Calculated properties

## ordered Mg0.5Zn0.5Te (No. 115), (001) plane strained biaxially by -0.75%
PET-OMAD-S+D3(BJ) (machine-learned potential) results
strain energy: 0.482 meV/atom
avg. in-plane stress (+ = tension): -0.354 GPa

## ZrSe2 (No. 11), at the lattice parameters of ZrS2
HSE06 hybrid DFT results
theoretical VBM–CBM gap: 0.81 eV
measured: unstrained ZrSe2 (C6 (CdI2 type), P-3m1): optical gap = 1.2 eV (298 K)

## MoS3 (No. 74)
HSE06 hybrid DFT results
remark: without LO-TO splitting
highest-frequency Γ mode without LO–TO splitting: 473 1/cm

## ordered AlP0.5As0.25Sb0.25 (No. 25)
PBEsol+D3(BJ)-ATM+SOC results
E_form: -0.32 eV/atom

## Y6Zn3HgIn2 (I4mm)
PET-OMat-S (machine-learned potential) results
compression modulus: 58 GPa

## MgY2Al (No. 71)
r2SCAN meta-GGA results
theoretical VBM–CBM gap: 0.00 eV

## NaLiAgBi (F-43m)
PET-MAD-S 1.6 (machine-learned potential) results
volume per atom: 21.4 A^3/atom

## Ca4RuN4 (No. 2)
DFT (PBEsol) results
volume per atom: 14.8 A^3/atom

## TiRhPtAl (No. 119), at the lattice parameters of TiCoPtAl
r2SCAN-L results
mean Fermi velocity ⟨vF⟩: 3.102 10⁵ m/s

## PdAuCu (No. 107)
SevenNet-l3i5 (machine-learned potential) results
shear modulus (VRH average): 35.77 GPa
modulus of elasticity (Hill average): 99.27 GPa
elastic stiffness coefficient c11: 181.5 GPa
elastic stiffness coefficient c12: 126.3 GPa
elastic stiffness coefficient c13: 140.1 GPa
elastic stiffness coefficient c33: 152.7 GPa

## Cu4TiSe4 (No. 121), at the lattice parameters of Cu4TiS4
HLE17 results
theoretical VBM–CBM gap: 1.40 eV
measured: Cu4TiSe4 (cubic, sulvanite-related 2x2x2 superstructure, F-43c): band gap = 1.15 eV (film, spectroscopic ellipsometry)

## W2Ti3C5 (No. 187)
r2SCAN+rVV10 results
E_form: -0.28 eV/atom

## ordered Hf0.5Zr0.5SnS4 (No. 12)
r2SCAN-L results
remark: doubtful: it includes the strain energy of another functional's geometry
E_form: -1.08 eV/atom

## HfIn2Al (No. 119)
DFT (PBEsol) results
DOS within ~0.2 eV of EF: 0.329 states/eV per atom
mean Fermi velocity ⟨vF⟩: 6.732 10⁵ m/s
shear modulus (VRH average): 59.62 GPa
modulus of elasticity (Hill average): 148.4 GPa
elastic stiffness coefficient c11: 156.1 GPa
elastic stiffness coefficient c12: 88.01 GPa

## Ba2Nb2O7 (No. 12), -1.5% [010] uniaxial strain
HSE06 hybrid DFT results
theoretical VBM–CBM gap: 5.82 eV

## NbVMo2 (No. 225)
PET-OMAD-S (machine-learned potential) results
longitudinal wave velocity of the polycrystalline aggregate: 5.516 km s⁻¹
transverse elastic wave velocity in the polycrystal: 2.435 km s⁻¹
elastic Debye temperature θD: 330.5 K